crystal	symmetry	case	expt.	method	remark	volume per atom [Å³ per atom]
ordered Cd0.5Mg0.5Se	P4/mmm	-	-	LDA	-	20.7
In2Al2PAs3	P3m1	-2.4% biaxial strain in the (10-10) plane	-	PET-MAD-S 1.6 (machine-learned potential)	-	24.2
CdPb2Zn2Se5	R3m	-	-	HSE06	-	30.1
Lu2Nb2S3O5	P1	-	-	PBEsol	-	15.3
cubic Laves phase NbCo2	-	biaxial ε∥ = +2%, (001) plane	unstrained NbCo2 (Fd-3m): volume = 12.95 Å³/atom (diffraction)	OFR2	-	12.5
B3N2As	I-4m2	-3.6% uniaxial strain along [001]	-	PET-OMAD-S (machine-learned potential)	-	8.0
CaYbCo4Ge4	Cmmm	-	-	rev-vdW-DF2	-	15.9
YCoSn2	Cmcm	-	-	r2SCAN	-	20.5
Mg2LaHg2	Fmmm	-	-	r2SCAN	-	25.3
Na2HgSe2	I4/mmm	-	-	LDA	-	27.4
As3P	P-1	-	-	rVV10	-	23.7
HfTiSi	P4/nmm	under uniaxial strain of +1.6% in the [110] direction	-	HISS	-	17.2
half-Heusler YPdSb	-	-	-	LDA	-	22.6
ordered Zr1.5Ti1.5Te2	Amm2	-	-	r2SCAN+D3(BJ)	-	23.6
Y2Pd4AlGa3	Amm2	-	-	PBEsol	-	17.9
Sr2PdPtAs2	Pc	-	-	mBEEF	-	23.2
fluorite-type magnesium hydride	-	-	MgH2 (P42/mnm): volume = 10.27 Å³/atom (diffraction)	r2SCAN	-	8.7
HfZrTiTeSe5	P1	-	-	LDA	-	23.4
CrNi3S4	P-43m	-	-	r2SCAN	-	17.3
PdSn2	Fm-3m	-	PdSn2 (I41/acd): volume = 21.37 Å³/atom (diffraction)	MS0	-	22.1
NiAu2CuSn2	Immm	-	-	rev-vdW-DF2	-	17.8
Ti3Mo2Al	P4/mmm	-	-	EAM (force field)	doubtful: it relaxed to a cell whose proportions differ from the given one's by over 8%	16.9
ZnInGaTe2Se2	C2	-	-	HSE06	-	29.4
chalcopyrite silver aluminum sulfide	-	-	volume = 20.80 Å³/atom (diffraction)	PBEsol	-	20.7
Ba3SnO4	I4/mmm	-	-	r2SCAN+rVV10	-	19.5
In3GaSe3S	R3m	external pressure of 3 GPa	-	LDA	-	24.4
SrCoF6	R-3m	-	-	PET-OMat-S (machine-learned potential)	-	12.8
Mg2B	R-3m	-	-	BLYP	-	16.2
In3GaTe2SeS	Cm	-	-	HSE06+D3(BJ)	-	29.6
Ta5W	C2/m	-	-	EAM (force field)	-	17.6
PdPtH6	R-3	-	-	PBEsol	-	8.1
SrPbCdO2Cl2	Cm	-	-	PBEsol	-	21.0